DFT results

| crystal | symmetry | case | method | remark | result | expt. |
|---|---|---|---|---|---|---|
| In3GaTe4 | I-42m | - | DFT (LDA) | - | volume 28.5 Å³ per atom | - |
| trigonal In2AsP | P3m1 | - | DFT-PBEsol | doubtful: the gap is so narrow that the bands may be crossed or inverted | calculated band gap 0.06 eV | - |
| monoclinic MgZrO3 (magnesium zirconium oxide) | Cm | (001) plane strained biaxially by -3.6%, remaining dimensions unchanged | GLLB-SC | - | hole mass (harmonic mean over directions) 1.651 m_e | - |
| zinc-blende BN | - | P = 4.5 GPa | PBE0@PBE | - | calculated smallest direct gap 11.39 eV | BN (hexagonal layered, P63/mmc): smallest direct gap 6.36 eV (film, 300 K, photocurrent excitation spectroscopy) |
| tetragonal LaLuAl2O6 (lanthanum lutetium aluminum oxide) | I-42m | under biaxial strain of -2% in the (001) plane | DFT-PBEsol | - | hole mass (harmonic mean over directions) 0.909 m_e; energy relative to the unstrained cell 9.773 meV/atom; mean in-plane stress, positive in tension -7.620 GPa | - |
| LiCaHfNbO6 | F-43m | - | MACE-MPA-0 (machine-learned potential) | - | volume 13.3 Å³ per atom | - |
| monoclinic Ti2ZrTaSi4 (titanium zirconium tantalum silicide) | Pm | - | r2SCAN+rVV10 | - | density of states within about 0.2 eV of the Fermi level 0.432 states/eV per atom | - |
| Sb2TaNbS8 | - | two-dimensional crystal, in-plane ε_xx = ε_yy = -0.5% | DFT-PBE | - | mean distance to the nearest neighbour 2.497 Å; height between the outermost atoms 2.914 Å; shortest distance from Ta to its first shell of neighbours 2.443 Å; longest distance from Ta to its first shell of neighbours 2.497 Å | - |